Calculated properties

formula, space group, system, functional, remark, result, experiment
HfGeSiO6, P2, -, DFT (r2SCAN), -, volume 17.9 Å³/atom, -
brookite TiO2, -, +0.8% biaxial strain in the (010) plane, GFN1-xTB (tight binding), -, volume 9.7 Å³/atom, unstrained TiO2 (Pbca): volume 10.72 Å³/atom (diffraction)
ScNbO4, Cmmm, -, DFT-PBE, -, hole mass (harmonic mean over directions) 2.024 m_e, -
W2MoS6, -, sheet, HSE03, -, calculated smallest direct gap 2.284 eV, -
hexagonal close-packed Ni, -, -, DFT-PBEsol, doubtful, mean Fermi velocity 2.152 10⁵ m/s, -
Al4PAs2Sb, Cm, -, DFT-PBE, -, volume 24.7 Å³/atom, -
Ga2AlPAs2, Pm, -, PBE+D3(BJ), -, hole mass (harmonic mean over directions) 0.162 m_e, -
Ta3CN2, Imm2, Imm2 order with 50% unlike pairs, SevenNet-l3i5 (machine-learned potential), -, formation energy -0.87 eV/atom, -